Simulation summary

Nb$_6$MoRh in Cmmm, no. 65
functional: r²SCAN
crystal density: 9.225 g/cc
nearest-neighbor distance averaged over all atoms: 2.784 angstrom
cell length a: 6.482 angstrom
length of lattice vector b: 9.254 angstrom
unit-cell parameter c: 4.539 angstrom
average distance from the Nb site to its first coordination shell: 2.894 angstrom

Li$_2$CaMg$_3$Au$_6$ in Cmmm, no. 65
functional: r²SCAN
crystal density: 10.02 g/cc
nearest-neighbor distance averaged over all atoms: 2.775 angstrom
cell length a: 4.621 angstrom
length of lattice vector b: 13.90 angstrom
unit-cell parameter c: 6.756 angstrom
mean nearest-neighbour (NN) distance of calcium for a coordination number of 14: 3.127 angstrom

TiPtAuZn in I-4m2, no. 119
functional: r²SCAN
crystal density: 13.47 g/cc
nearest-neighbor distance averaged over all atoms: 2.725 angstrom
cell length a: 4.452 angstrom
unit-cell parameter c: 6.288 angstrom
average distance from the Au site to its 12 nearest neighbors: 2.865 angstrom

tetragonal BeAg2SnTe4 in #121
functional: r²SCAN
crystal density: 5.841 g/cc
nearest-neighbor distance averaged over all atoms: 2.598 angstrom
cell length a: 6.087 angstrom
unit-cell parameter c: 13.10 angstrom
mean nearest-neighbour (NN) distance of silver for a coordination number of 4: 2.770 angstrom

BaPb$_3$Te$_4$ in Cmmm, no. 65
functional: r²SCAN
crystal density: 7.080 g/cc
nearest-neighbor distance averaged over all atoms: 3.295 angstrom
cell length a: 9.453 angstrom
length of lattice vector b: 13.35 angstrom
unit-cell parameter c: 4.718 angstrom
average distance from the Te site to its 6 nearest neighbors: 3.340 angstrom

M-YTaO$_4$ in C2/c, no. 15
functional: r²SCAN
crystal density: 7.535 g/cc
nearest-neighbor distance averaged over all atoms: 1.960 angstrom
cell length a: 6.990 angstrom
length of lattice vector b: 10.97 angstrom
unit-cell parameter c: 5.060 angstrom
cell angle beta (conventional cell): 130.7 °
measured: b = 10.931 Å (powder X-ray diffraction, on the paper's own axes); YTaO4 (phase not stated): density 7.5 g/cm³ (Nb-activated phosphor)

Ti$_2$S$_3$ in R-3m, no. 166
functional: r2SCAN+rVV10
crystal density: 3.591 g/cc
nearest-neighbor distance averaged over all atoms: 2.426 angstrom
cell length a: 3.463 angstrom
unit-cell parameter c: 25.63 angstrom
average distance from the Ti site to its 6 nearest neighbors: 2.443 angstrom
measured: Ti2S3 (phase not stated): density 3.52 g/cm³

BaSrC$_2$O$_6$ in Pm, no. 6
functional: r²SCAN
crystal density: 3.941 g/cc
nearest-neighbor distance averaged over all atoms: 1.553 angstrom
cell length a: 4.450 angstrom
length of lattice vector b: 5.180 angstrom
unit-cell parameter c: 6.676 angstrom
cell angle beta (conventional cell): 109.2 °

AlHfZn$_4$ in P6/mmm, no. 191
functional: r²SCAN
crystal density: 8.293 g/cc
nearest-neighbor distance averaged over all atoms: 2.621 angstrom
cell length a: 4.313 angstrom
unit-cell parameter c: 5.806 angstrom
average distance from the Al site to its 14 nearest neighbors: 2.899 angstrom

Lu$_4$Te$_3$SeS$_3$ in C2, no. 5
functional: r²SCAN
crystal density: 7.099 g/cc
nearest-neighbor distance averaged over all atoms: 2.713 angstrom
cell length a: 6.659 angstrom
length of lattice vector b: 13.67 angstrom
unit-cell parameter c: 6.671 angstrom
cell angle beta (conventional cell): 104.3 °

Ti2Ni5Pd in C222
functional: r²SCAN
crystal density: 8.518 g/cc
nearest-neighbor distance averaged over all atoms: 2.509 angstrom
cell length a: 5.125 angstrom
length of lattice vector b: 7.346 angstrom
unit-cell parameter c: 5.133 angstrom
mean nearest-neighbour (NN) distance of palladium for a coordination number of 12: 2.593 angstrom

Zn3Se2Te in P3m1
functional: r²SCAN
crystal density: 5.410 g/cc
nearest-neighbor distance averaged over all atoms: 2.481 angstrom
cell length a: 4.117 angstrom
unit-cell parameter c: 10.07 angstrom
average distance from the Zn site to its 4 nearest neighbors: 2.522 angstrom